ordered Ge0.5Si0.5S2 in P-4m2
functional: r2SCAN+rVV10
volume: 21.5 Å³/atom

Pb4FeRuTa2O12 in I4/mmm
functional: MACE-MPA-0 (machine-learned potential)
volume: 13.3 Å³/atom

YbMn2SbBi in P3m1, +1.6% uniaxial strain along [0001]
functional: MACE-MPA-0 (machine-learned potential)
volume: 26.4 Å³/atom

ordered Hf0.25Zr0.5Ti0.25Se2 in R3m, at 4 GPa
functional: DFT-PBEsol
volume: 19.7 Å³/atom

IrAl2 in P4/mmm, +1.5% uniaxial strain along [110]
functional: MACE-MPA-0 (machine-learned potential)
volume: 17.1 Å³/atom

6H-SiC, +1.5% uniaxial strain along [0001]
functional: non-SCC DFTB (tight binding)
volume: 10.7 Å³/atom
lab value: unstrained SiC (6-layer polytype, P63mc): volume = 10.36 Å³/atom (diffraction)

LiAlPCl in R3m
functional: DFT (LDA)
volume: 21.1 Å³/atom

HfTa2W2Cr in C2/m
functional: DFT (r2SCAN)
volume: 17.1 Å³/atom

ordered Ba0.5Sr0.5ZrO3 in P4/mmm
functional: DFT-PBEsol
volume: 14.4 Å³/atom

AgInCuSn in Pm, at 6 GPa
functional: PET-MAD-S 1.6 (machine-learned potential)
volume: 18.4 Å³/atom

NbSi5C6 in P3m1
functional: DFT-PBE
volume: 11.1 Å³/atom

ScBi2FeO6 in R3
functional: DFT-PBE
volume: 13.6 Å³/atom

ordered Sc0.5In0.5N in P4/mmm
functional: DFT-PBE
volume: 12.3 Å³/atom

ordered Cd0.5Zn0.5Te in P3m1
functional: MACE-MPA-0 (machine-learned potential)
volume: 33.2 Å³/atom

BaMnAu2 in P4/mmm
functional: DFT-PBEsol
volume: 22.0 Å³/atom

AlScO3 in Pm-3m
functional: DFT (r2SCAN)
volume: 9.4 Å³/atom
lab value: AlScO3 (Pnma): volume = 9.30 Å³/atom (293 K, diffraction)

NiCu3 in R-3m, -2% biaxial strain in the (0001) plane
functional: DFT-PBEsol
volume: 10.8 Å³/atom

ZrPt3Si3Ge in Pm, +1% biaxial strain in the (001) plane
functional: PET-OMAD-S (machine-learned potential)
volume: 15.8 Å³/atom

SbAlSe2Te in R3m
functional: DFT (LDA)
volume: 24.6 Å³/atom

ZrTa3Si4C8 in I-4m2
functional: DFT-PBEsol
volume: 12.5 Å³/atom

Fe2Co5 in I4/mmm, -0.5% biaxial strain in the (001) plane
functional: DFT (LDA)
remark: doubtful
volume: 9.7 Å³/atom

YScGa2O6 in P-3m1, +1.5% biaxial strain in the (10-10) plane
functional: CHGNet 0.3.0 (machine-learned potential)
volume: 12.2 Å³/atom

ordered Hf0.25Zr0.5Ti0.25N in Cmme
functional: BLYP
volume: 11.9 Å³/atom

ordered AlP0.25As0.75 in Pmm2, -0.8% biaxial strain in the (001) plane
functional: GFN1-xTB (tight binding)
volume: 21.4 Å³/atom

Mg2Cd2ZnHgTe6 in C2, +0.5% biaxial strain in the (100) plane
functional: DFT (r2SCAN)
volume: 33.7 Å³/atom

In in Im-3m
functional: WC
volume: 26.3 Å³/atom
lab value: In (I4/mmm): volume = 26.14 Å³/atom (diffraction)

Ta5CAs4 in R-3m, at 3 GPa
functional: DFT (r2SCAN)
volume: 16.1 Å³/atom

Cd6HgTe7 in R3m
functional: DFT (LDA)
volume: 33.3 Å³/atom

AlTaO4 in I41md, +1.5% biaxial strain in the (001) plane
functional: PET-OMat-S (machine-learned potential)
volume: 10.8 Å³/atom
lab value: unstrained AlTaO4 (C2/m): volume = 11.73 Å³/atom (diffraction)

ordered CdS0.8Se0.2 in R3m, at 2 GPa
functional: DFT-PBE
volume: 25.9 Å³/atom

rock salt PbSe
functional: r2SCAN+rVV10
volume: 28.8 Å³/atom
lab value: volume = 28.71 Å³/atom (diffraction)

PbSnCl4 in C2/m
functional: rev-vdW-DF2
volume: 29.6 Å³/atom